Calculated properties

## La₃AlO (110) (#221), top layer a half layer of La, then LaAlO
r2SCAN+rVV10 results
work function φ: 2.77 eV

## monoclinic ZrO2 (P21/c), interstitial H next to interstitial H
HSE results
metastable (+1/+2) thermodynamic transition level above the valence band edge: 4.88 eV
metastable (+1/+2) thermodynamic transition level below the conduction band edge: 0.32 eV
metastable (0/+1) thermodynamic transition level above the valence band edge: 2.12 eV
metastable donor ionization energy (0/+1): 3.09 eV
metastable (-2/-1) thermodynamic transition level above the valence band edge: 3.37 eV
metastable (-2/-1) thermodynamic transition level below the conduction band edge: 1.84 eV

## β-aluminium titanate (#63), H in an interstitial position
r2SCAN with HSE06 band edges results
zero-phonon line for hole capture in charge state 0: 3.85 eV
relaxation energy E_rel (hole capture, initial charge 0): 0.69 eV
mean phonon energy ħω for hole capture at q = 0: 94 meV
lower bound on the Huang–Rhys factor S for hole capture in charge state 0: 7.3
classical energy barrier for hole capture by multiphonon emission at charge 0: 3.64 eV
luminescence band maximum for radiative capture of a hole by the defect with charge 0: 3.16 eV

## orthorhombic neptunium
r²SCAN results
volume per atom: 18.2 Å3/atom
experimental value: volume 19.22 Å³/atom (diffraction)

## Rh₂Al₅ (101̄0) (#194), top layer a half layer of Al, then Al
r²SCAN results
surface relaxation Δz of the outer Al atoms (relative to the slab center, outward positive): -0.06 Å

## Ca₅MoN₅ (010) (#57), top layer N, then N and 2 Ca
r²SCAN results
directionally averaged tensile surface stress: 0.1 N/m

## Y₂Ti₃Si₄ (010) (#14), top layer YTi, then Si
r²SCAN results
surface relaxation Δz of the outer Y atoms (relative to the slab center, outward positive): -0.01 Å
surface relaxation Δz of the outer Ti atoms (relative to the slab center, outward positive): -0.20 Å

## ZnGa3ON3 (P1), C on N's site, site 1a at 0.49 0.5 0.19, in equilibrium with the phases into which the crystal would decompose
r2SCAN with HSE06 band edges results
defect formation energy of the +1 charge state for E_F at the valence band edge: 3.55 eV
defect formation energy of the 0 charge state for E_F at the valence band edge: 2.67 eV
defect formation energy of the -1 charge state for E_F at the valence band edge: 3.67 eV

## P₂N₆H₁₀S (#14), N monovacancy, site 4e at 0.17 0.62 0.68
r2SCAN+rVV10 with HSE06 band edges results
remark: further charges may be stable
acceptor ionization energy (-1/0): 3.08 eV
(-1/0) thermodynamic transition level below the conduction band edge: 2.57 eV

## PTeS₃ (#14)
r2SCAN+rVV10 results
energy above the ground-state hull: 65 meV atom⁻¹
atomization energy per atom: 3.14 eV per atom
mass density: 3.19 g cm⁻³
formation energy with SOC: -0.089 eV per atom

## polar orthorhombic hafnia (#29), Ta–Sc complex (Ta_Hf–Sc_Hf)
PBE0 results
remark: some electrons of Sc_Hf–Ta_Hf(-6) may be the host's own; Sc_Hf–Ta_Hf(-6) may not be converged; some electrons of Ta_Hf(-5) may be the host's own; Ta_Hf(-5) may not be converged
complex binding energy for Sc_Hf⁻¹ + Ta_Hf⁻⁵ -> (Sc_Hf–Ta_Hf)⁻⁶ (energy released on pairing): -0.66 eV

## sapphire (aluminum oxide), C–C complex (C_O–C_O)
PBE0 results
remark: a level of C_O–C_O may be missing
(+1/+2) thermodynamic transition level above the valence band edge: 3.96 eV
(0/+1) thermodynamic transition level above the valence band edge: 4.49 eV
acceptor ionization energy (-1/0): 5.18 eV
(-2/-1) thermodynamic transition level above the valence band edge: 5.69 eV

## W₃Te₂Se₄ (#187), Te on the W site, site 1a at 0 0 0
r2SCAN+rVV10 with HSE06 band edges results
remark: further charges may be stable
(+1/+2) thermodynamic transition level above the valence band edge: 0.20 eV
(+1/+2) thermodynamic transition level below the conduction band edge: 0.89 eV
(0/+1) thermodynamic transition level above the valence band edge: 0.46 eV
donor ionization energy (0/+1): 0.63 eV
acceptor ionization energy (-1/0): 0.84 eV
(-1/0) thermodynamic transition level below the conduction band edge: 0.25 eV

## KCdSb (#129), Cd interstitial, in the growth that favours it most
r2SCAN+rVV10 with HSE06 band edges results
remark: further charges may be stable
formation energy ΔE_f with the Fermi level at the center of the bandgap: 1.93 eV

## marcasite ruthenium diphosphide, C incorporated on the P sublattice, in the growth that favours it most
r2SCAN with HSE06 band edges results
remark: further charges may be stable
formation energy ΔE_f with the Fermi level at the center of the bandgap: 2.86 eV

## BaZn(CO₃)F₂ (#176), Zn monovacancy
HSE results
(-2/-1) thermodynamic transition level above the valence band edge: 1.45 eV
(-2/-1) thermodynamic transition level below the conduction band edge: 5.70 eV

## CsWH₂Cl₈ (#2)
r2SCAN+U+rVV10 results
magnitude of the W spin magnetic moment with spin-orbit coupling: 0.60 μB

## Zr₃AlN (130) (#63), top layer Al, then 3 Zr
r²SCAN results
surface energy γ: 1.81 J/m²

## UCo₄B (101̄0) (#191), top layer U₂Co₂, then CoB
r²SCAN results
work function φ: 3.60 eV

## Zn₃BeTe₄ (#121), Te monovacancy, in the growth that favours it most
r2SCAN+rVV10 with HSE06 band edges results
remark: further charges may be stable
defect formation energy of the +2 charge state for E_F at the valence band edge: 0.99 eV
defect formation energy of the +1 charge state for E_F at the valence band edge: 2.17 eV
defect formation energy of the 0 charge state for E_F at the valence band edge: 2.53 eV
defect formation energy of the -1 charge state for E_F at the valence band edge: 4.21 eV
defect formation energy of the -2 charge state for E_F at the valence band edge: 5.80 eV

## rhombohedral yttrium oxyfluoride (0001), top layer F, then Y, from the bulk band edges
HSE results
IP: 7.54 eV

## L12 FePd₃ (111) (#221), top layer FePd₃, then FePd₃
r²SCAN results
directionally averaged tensile surface stress: 2.0 N/m

## CaMnIrGe₂ (103) (#119), top layer Mn, then Ge
r²SCAN results
work function φ: 3.63 eV

## Ti₂V₂C₃ (311̄) (#12), top layer V, then Ti₂C₃
r²SCAN results
surface relaxation Δz of the outer V atoms (relative to the slab center, outward positive): -0.26 Å